DFT (r2SCAN) run on Nb7Ti in P4/mmm, no. 123 finished: volume = 18 Å³/atom
DFT (r2SCAN) run on SnSiGe2 in P-4m2, no. 115, at 2 GPa finished: lattice constant a = 4.072 Å, lattice constant c = 5.804 Å, density = 5.039 g/cm³, mean distance to the nearest neighbour = 2.461 Å, shortest distance from Ge to its first shell of neighbours = 2.420 Å, longest distance from Ge to its first shell of neighbours = 2.586 Å
DFT (LDA) run on ZnCdRb2Sb2 in P-6m2, no. 187 finished: energy of formation = -0.4 eV/atom
rev-vdW-DF2 run on AuLa2 in Immm, no. 71 finished: density of states within about 0.4 eV of the Fermi level = 1.550 states/eV per atom
DFT-PBEsol run on B19 TiPt in Pmma, +1.5% uniaxial strain along [001] finished: volume = 15 Å³/atom; vs measured: unstrained TiPt (Pm-3m): volume = 16.26 Å³/atom (diffraction)
DFT (r2SCAN) run on ReRbCl6 in R-3, no. 148, +1% biaxial strain in the (10-10) plane (remark: without LO-TO splitting) finished: top optical phonon = 372 cm-1
mBEEF run on YCo2SiAs in I4mm, on the lattice of YCo2SiP finished: net moment = 0.2 μB/atom
PET-OMAD-S (machine-learned potential) run on AlB3Sb2As2 in Cm, no. 8 finished: lowest optical phonon at the zone centre (negative if imaginary) = 65.28 cm⁻¹
DFT-PBEsol run on BiIn4Sb3 in P-43m, no. 215 finished: transverse speed of sound in a polycrystal = 1.761 km/s, elastic Debye temperature = 178.3 K
HISS run on Al3Pd2Y in P6/mmm, no. 191 finished: bulk modulus = 123 GPa
DFT (r2SCAN) run on ScAg2NaCl6 in R-3, no. 148 (remark: doubtful) finished: mean electron mass = 2.51 m_e
DFT (r2SCAN) run on ZnSrBaF6 in Imm2, no. 44 finished: volume = 15 Å³/atom